Simulation summary

## KScHf2O6 (I-42m, no. 121)
DFT (PBEsol) results
direction-averaged hole mass mh (harmonic mean): 1.181 m0

## LaYAl2O6 (R32, no. 155), uniaxial strain ∥ [0001]: -1.2%
DFT (PBEsol) results
electron effective mass m*: 1.27 m0

## TiMo2 (Fmmm, no. 69), +0.5% biaxial strain parallel to (010)
DFT (PBEsol) results
maximum distance from Ti to its first-shell neighbors: 2.739 Å
(010) out-of-plane strain: -0.513 %

## HfZrSi2O8 (I-4m2), +1% biaxial strain in the (110) plane, other dimensions held
DFT (PBE) results
direction-averaged hole mass mh (harmonic mean): 2.463 m0
average in-plane stress (tensile positive): 4.859 GPa

## BST 50/50 (BaSrTi2O6) (Amm2, no. 38), -1.5% biaxial strain parallel to (001)
rigid-ion Morse (force field) results
remark: doubtful
strain energy: 4.157 meV per atom
average in-plane stress (tensile positive): -3.639 GPa

## Hf3Zr3Al6C10 (P3m1, no. 156)
DFT (PBE) results
formation energy per atom: -0.63 eV/atom

## manganous sulfate (MnSO4) (Cmcm, no. 63)
HSE03 results
net spin moment: 0.83 Bohr magnetons per atom

## SiGe7 (P-43m, no. 215), +1.6% (111) biaxial strain, out-of-plane dimension fixed
r2SCAN meta-GGA results
remark: doubtful: the gap is so narrow that the bands may be crossed or inverted
computed lowest direct bandgap: 0.287 eV

## cubic perovskite lanthanum aluminium oxide, -2.25% biaxial strain parallel to (001)
HSE06@PBE results
computed band gap: 4.70 eV
experimental value: unstrained LaAlO3 (R-3c): band gap 5.6 eV (single crystal, optical measurement)

## Sc3InAl2N6 (P3m1, no. 156), under an applied pressure of 8 GPa
PET-OMAD-S (machine-learned potential) results
V/N: 10.1 Å^3/atom

## In2GaSb3 (C2221, no. 20)
MACE-MPA-0 (machine-learned potential) results
V/N: 33.8 Å^3/atom

## Pb3S2Se (P-3m1, no. 164), +1.6% (0001) biaxial strain, out-of-plane dimension fixed
HSE06 hybrid DFT results
computed lowest direct bandgap: 0.600 eV

## NbTaMo2 (Fm-3m, no. 225), -2% biaxial strain parallel to (001)
optB86b-vdW results
DOS near EF (about ±0.2 eV): 0.569 states/eV per atom

## BaPd2PAs (P4/mmm, no. 123), +2% biaxial strain parallel to (001)
DFT (PBE) results
remark: doubtful
DOS near EF (about ±0.2 eV): 0.341 states/eV per atom

## HfNbSeSTe2, sheet, +1.2% uniaxial strain in its plane, at right angles to a shortest lattice vector
DFT (PBEsol) results
length of lattice vector a: 7.155 Å
cell length b: 12.62 Å
average nearest-neighbor distance ⟨dNN⟩: 2.627 Å
vertical distance between the top and bottom atoms: 3.832 Å
shortest Hf–X distance (X in the first shell): 2.520 Å
maximum distance from Hf to its first-shell neighbors: 2.842 Å

## germanium(II) selenide (GeSe), sheet
DFT (PBE) results
length of lattice vector a: 3.669 Å
average nearest-neighbor distance ⟨dNN⟩: 2.564 Å
vertical distance between the top and bottom atoms: 1.444 Å
shortest Se–X distance (X in the first shell): 2.564 Å
maximum distance from Se to its first-shell neighbors: 2.564 Å